Tm5Ni6In11 in Cmmm, orthorhombic by PBE -> ΔH_f -0.38 eV/atom
CdO in F-43m by r2SCAN -> volume 16.5 A^3/atom; vs observed: CdO (Fm-3m): volume = 12.95 Å³/atom (diffraction)
ScInAlN3 in Imm2, orthorhombic by SevenNet-l3i5+D3(BJ) (machine-learned potential) (remark: without LO-TO splitting) -> highest-frequency Γ mode without LO–TO splitting 604 cm^-1
NbS2, sheet by GFN1-xTB (tight binding) (remark: without LO-TO splitting) -> highest-frequency Γ mode without LO–TO splitting 349 cm^-1
Zr2AlN MAX phase, -1% biaxial strain in the (0001) plane by PBE -> strain perpendicular to the (0001) plane 0.756 %
MoO3-II in P21/m by HSE06@PBE -> theoretical E_g 3.44 eV; vs observed: MoO3 (Pnma): band gap = 2.9 eV (crystalline)
ordered Cd0.5Zn0.5O in R-3m, rhombohedral, on the lattice of MgZnO2 by HSE06 -> theoretical E_g 2.12 eV
cubic perovskite silver tantalate by r2SCAN -> volume 12.4 A^3/atom; vs observed: AgTaO3 (R3c): volume = 12.10 Å³/atom (diffraction)